We ran r2SCAN on ordered Cs1.5K1.5As [R-3m] and found that its formation energy is -0.3 eV/atom.
When PdTeI2 [P21/m] (+2.25% shear strain between [100] and [010]) is calculated with v2-sregTM (remark: doubtful: this method may have relaxed the cell to another structure than the given one), the density of states within about 0.2 eV of the Fermi level is 0.081 states/eV per atom.
When MnPt7 [I4/mmm] (uniaxial [001] strain of +2.25%, laterally clamped) is calculated with r2SCAN, the density of states within about 0.4 eV of the Fermi level is 1.060 states/eV per atom and the largest spin moment on one atom is 4.168 μB.
We ran r²SCAN+rVV10 on TiSnPtS6 [P-31c] and found that its volume is 21 Å³/atom.
We ran HSE06 on zinc orthovanadate (Zn3V2O8) [R-3m] (biaxially strained by +2% in the (0001) plane) and found that its calculated smallest direct gap is 4.694 eV, its energy relative to the unstrained cell is 5.563 meV/atom and its mean in-plane stress, positive in tension is 3.902 GPa. Measurements on unstrained Zn3V2O8 (Cmce) find a band gap of 2.96 eV (powder, UV-vis absorption edge with integrating sphere).
We ran HSE06 on KNiGaF6 [P312] (spiral magnetic structure, 120° turn angle) and found that its largest spin moment on one atom is 1.788 μB.
When CoCuAs [F-43m] is calculated with PBEsol, the density of states within about 0.2 eV of the Fermi level is 0.871 states/eV per atom, the mean Fermi velocity is 4.300 10⁵ m/s, the shear modulus (Hill average) is 32.51 GPa, the Young's modulus (Hill average) is 91.23 GPa, the elastic constant C11 is 180.2 GPa and the elastic constant C12 is 145.2 GPa.
When L21 NbRu2Al is calculated with PBEsol, the Poisson's ratio (Hill average) is 0.284, the longitudinal speed of sound in a polycrystal is 6.686 km/s, the transverse speed of sound in a polycrystal is 3.670 km/s and the elastic Debye temperature is 501.1 K.
When Nb2CoIrNi8 [P-4m2] is calculated with PBEsol (remark: doubtful: two programs disagree under PBEsol), the density of states within about 0.4 eV of the Fermi level is 1.092 states/eV per atom.
We ran WC on wolframite-type indium niobate (-1.6% [100] uniaxial strain) and found that its calculated smallest direct gap is 3.251 eV.
When GaBPAs [R3m] (+2.4% biaxial strain in (0001), no Poisson relaxation) is calculated with r2SCAN, the energy relative to the unstrained cell is 14.65 meV/atom and the mean in-plane stress, positive in tension is 5.525 GPa.
We ran r2SCAN on SrRhAg2F8 [I-4m2] (at 6 GPa) and found that its density of states within about 0.4 eV of the Fermi level is 0.379 states/eV per atom, its spin polarisation near the Fermi level is 86.15 % and its largest spin moment on one atom is 1.019 μB.
When ordered PbSe0.5Te0.5 [R-3m] is calculated with HSE06, the energy relative to the Imma order is -13.59 meV/atom.
We ran r2SCAN on Ti3Au [Pm-3m] (on the lattice of Ti3Cu) and found that its density of states within about 0.2 eV of the Fermi level is 1.361 states/eV per atom and its mean Fermi velocity is 2.141 10⁵ m/s.
When Y3Sc3Ga2N8 [R3m] is calculated with PET-OMat-S (machine-learned potential), the shear modulus (Hill average) is 73.76 GPa, the Young's modulus (Hill average) is 194.0 GPa, the elastic constant C11 is 319.2 GPa, the elastic constant C12 is 127.2 GPa, the elastic constant C13 is 82.92 GPa and the elastic constant C33 is 349.0 GPa.
When Pd2AgCu2In [P-6m2] is calculated with SevenNet-l3i5 (machine-learned potential), the lowest optical phonon at the zone centre (negative if imaginary) is -57.54 cm⁻¹.
When La2NiAs [Pnma] is calculated with PBEsol, the volume is 24 Å³/atom.
We ran HSE06+D3 on C4H12Ag2N4O8Pt [P21/c] and found that its calculated smallest direct gap is 3.086 eV.
We ran PBEsol on LiP3O8 [C2/m] and found that its hole mass (harmonic mean over directions) is 1.797 m_e.
We ran r2SCAN on HfZr6In [Cmmm] (P4/mmm-type ordering) and found that its lattice constant a is 6.329 Å, its lattice constant b is 6.331 Å, its lattice constant c is 9.128 Å, its density is 7.634 g/cm³ and its mean distance to the nearest neighbour is 3.165 Å.
We ran r2SCAN on La4PdO7 [C2/m] (-1.5% uniaxial strain along [100]) and found that its volume is 15 Å³/atom. Measurements on unstrained La4PdO7 (C2/m) find a volume of 15.51 Å³/atom (diffraction).
When YCo2Mg3 [P6/mmm] is calculated with r²SCAN+rVV10, the magnetic moment is 0.5 μB/atom.
We ran HSE06 on Ti2Co2Al [Immm] (remark: doubtful: the reference from which the result counts may be unsound) and found that its formation energy is -0.2 eV/atom.
When K3Tl2AuO2Te [P-4m2] is calculated with PBEsol (remark: without LO-TO splitting), the highest zone-center phonon is 571 cm-1.
We ran PBEsol on Cs4AsI [R-3m] and found that its volume is 56 Å³/atom.
When CaVO2 [C2/m] is calculated with sX-LDA, the largest spin moment on one atom is 2.661 μB.
We ran r²SCAN+SOC on TaTiCo3Cu [R3m] (+2.4% [0001] uniaxial strain) and found that its density of states within about 0.2 eV of the Fermi level is 1.252 states/eV per atom, its energy relative to the unstrained cell is 6.981 meV/atom and its uniaxial stress, positive in tension is 7.112 GPa.
We ran mBJ on MgLa2GeO6 [R-3] and found that its calculated smallest direct gap is 4.552 eV.
We ran r²SCAN+D3(BJ) on C12H12Br2Cl2CuN2 [P-1] (+1.5% biaxial strain in the (001) plane) and found that its largest spin moment on one atom is 0.543 μB.
We ran HSE06 on ilmenite-type zinc metastannate (at 10 GPa) and found that its calculated band gap is 3.7 eV. When ZnSnO3 (R-3) at ambient pressure is measured, the optical gap is 3.7 eV (at an unstated temperature, by optical absorption).
We ran GW (G0W0 from HSE06) on KAg3CdC6N6 [P312] and found that its calculated smallest direct gap is 5.377 eV.
When Cu2HgGeSe3Te [Aem2] is calculated with r2SCAN, the calculated band gap is 0.0 eV.